Li₂VNbO₆ (No. 83)
functional: PBEsol
remark: without LO-TO splitting
highest phonon wavenumber at q = 0 (without LO–TO splitting): 846 1/cm

zinc-blende PbSe
functional: rev-vdW-DF2
mass per unit volume: 5.923 g/cm^3
mean nearest-neighbour distance: 2.965 Å
unit-cell parameter a: 6.846 Å
shortest Pb–X distance (X any atom): 2.965 Å
experimental value: PbSe (Fm-3m): density = 8.3 g/cm³

Sb₂STe₂ (No. 156), (0001) plane strained biaxially by -2.4%
functional: PBE+D3(BJ)
strain component in the direction normal to (0001): 2.613 %

KNaGeF6 (F-43m)
functional: SCAN
softest optical mode frequency at q = 0 (negative if unstable): 52.59 1/cm

KMnH₃ (No. 221), without spin polarization
functional: PBE
remark: doubtful: it includes the strain energy of another functional's geometry
energy relative to the FM-initialized state: 1432 meV per Mn atom

MnZnH4 (Cmmm)
functional: PBE
cell volume per atom: 8.1 A^3/atom

zinc-blende CdS (No. 216), (001) plane strained biaxially by -0.5%
functional: PBE
E(ε) − E(0): 0.260 meV per atom
mean in-plane stress (negative in compression): -0.237 GPa

cubic HfO2 (Fm-3m)
functional: PBE
remark: doubtful
E_f: -3.39 eV/atom
experimental value: HfO2 (phase not stated): formation enthalpy = -273.6 kcal/mol (298.15 K, combustion calorimetry)

CdBi₂Se₄, 2D slab
functional: PBE+SOC
ionization potential (IP): 5.66 eV

TiWO5 (I4mm), on the lattice of NbWO5
functional: PBE
calculated band-gap energy: 0.71 eV

ZB InP, ε_biax = +2.4% in the (001) plane, all other strains zero
functional: PBEsol
remark: doubtful: the gap is so narrow that the bands may be inverted
m_e*: 0.03 m0
experimental value: unstrained InP (F-43m): electron mass = 0.077 m_e (at Γ)

Al₂NP (No. 156), sheared by +6.75% between the [0001] and [11̄00] axes
functional: r2SCAN
softest optical mode frequency at q = 0 (negative if unstable): 158.1 1/cm

Sc₆VTe₂ (No. 189)
functional: LDA
mean density of states in a window of roughly ±0.2 eV centred on E_F: 0.755 states/eV per atom

PbCdSe₂ (No. 156)
functional: LDA
calculated minimum vertical band gap: 0.951 eV

CoPtGeSi (No. 31)
functional: PBEsol
mass per unit volume: 10.65 g/cm^3
mean nearest-neighbour distance: 2.344 Å
unit-cell parameter a: 3.487 Å
lattice constant b: 5.312 Å
cell length c: 5.973 Å
mean distance d_avg of the 10 nearest atoms from the Pt site: 2.608 Å

YSc₂N₃ (No. 71)
functional: PBEsol
cell volume per atom: 12.3 A^3/atom

Ba2HgZnO4 (P2), +4.5% biaxial strain in the (100) plane
functional: PBE
cell volume per atom: 19.9 A^3/atom

MoReSe4 (P-6m2)
functional: rev-vdW-DF2
cell volume per atom: 20.2 A^3/atom

Hf₂Zr₃VN₆ (No. 5)
functional: MACE-MPA-0 (machine-learned potential)
remark: without LO-TO splitting
highest phonon wavenumber at q = 0 (without LO–TO splitting): 499 1/cm

ZrTi2N3 (P-3m1), +1.5% biaxial strain in the (0001) plane
functional: PBEsol
mean density of states in a window of roughly ±0.2 eV centred on E_F: 0.368 states/eV per atom
E(ε) − E(0): 6.585 meV per atom
mean in-plane stress (negative in compression): 7.064 GPa

CuInS₂ (No. 160)
functional: PBE+D3
cell volume per atom: 19.7 A^3/atom
experimental value: CuInS2 (I-42d): volume = 21.22 Å³/atom (diffraction)

HfPtS₂Se₂, 2D slab, +3.2% in-plane biaxial strain
functional: SCAN
remark: doubtful
electron affinity: 5.15 eV

BaCaHfTiO₆ (No. 82)
functional: HSE06
calculated band-gap energy: 4.43 eV

Ni₃Cu₃Sn₂ (No. 6)
functional: PET-OMat-S (machine-learned potential)
cell volume per atom: 13.6 A^3/atom

ZnSnSe₂ (No. 6)
functional: BLYP
E_f: -0.57 eV/atom

FePt (No. 44)
functional: PBEsol
maximum first-shell Pt–neighbour separation r_max: 2.772 Å

ordered In₀.₅Ga₀.₅N (No. 156)
functional: GFN1-xTB (tight binding)
softest optical mode frequency at q = 0 (negative if unstable): 78.72 1/cm

Pb2SnTiO6 (P4mm)
functional: PBEsol
mass per unit volume: 8.541 g/cm^3
mean nearest-neighbour distance: 2.047 Å
unit-cell parameter a: 5.615 Å
cell length c: 4.175 Å
shortest Pb–X distance (X any atom): 2.534 Å

Cd₄S₂SeTe (No. 156), P3m1 atomic arrangement with 20% mixed pairs
functional: r2SCAN+D3(BJ)
calculated band-gap energy: 0.39 eV

Sb₂SeTe₂, 2D slab, +2.25% in-plane biaxial strain
functional: r2SCAN
remark: doubtful
ionization potential (IP): 5.75 eV

Li₄GeCS₆ (No. 8)
functional: PBE+D3(BJ)
remark: doubtful
harmonic average of the effective mass of holes over crystal directions: 0.921 m0

ordered Mg₀.₅Zn₀.₅O (No. 8), [100] axis strained uniaxially by -1.5%
functional: PBE
unit-cell parameter a: 11.69 Å
lattice constant b: 3.319 Å
cell length c: 5.679 Å
mass per unit volume: 4.140 g/cm^3
mean nearest-neighbour distance: 1.986 Å
shortest O–neighbor distance in the first coordination shell: 1.978 Å